First-principles data

- Al3Sb2P [Cmc21]: PW91 calculated smallest direct gap 1.417 eV
- CSi3O8 [C2/m]: r²SCAN (remark: doubtful: two programs disagree under PBEsol) calculated smallest direct gap 3.724 eV
- MgZn3O4 [Pmm2], at 10 GPa: HSE06@PBE calculated smallest direct gap 3.197 eV [lab value: MgZn3O4 (alloy, P63mc): band gap = 3.83 eV (film, optical absorption)]
- Sn5MgO6 [P4mm]: LDA calculated smallest direct gap 1.374 eV
- SiGe [P63/mmc], +1.2% uniaxial strain along [11-20]: PBE0@PBE calculated smallest direct gap 1.794 eV
- anatase TiO2 [I41/amd], -1.5% biaxial strain in the (001) plane: PBEsol calculated smallest direct gap 2.553 eV [lab value: unstrained TiO2 (anatase, I41/amd): smallest direct gap = 3.5 eV]
- KGaSe2 [I-42d]: r²SCAN calculated smallest direct gap 2.340 eV
- GaBAs2 [P-4m2]: HSE06 calculated smallest direct gap 1.371 eV